First-principles data

A (11-20)-oriented surface of rhombohedral GaAlO3 (R-3, no. 148) (9.9 Å film) was studied in revPBE+D3(BJ), where its calculated electronic band gap equals 2.22 eV. In experiments on GaAlO3 (alloy, R-3c), the band gap is 6.45 eV (film, XPS energy-loss onset).
A sheet of Bi2InSbTe6 (Pm) (1 layer) was studied in PBE+D3(BJ), where its cleavage energy equals 0.46 J/m^2.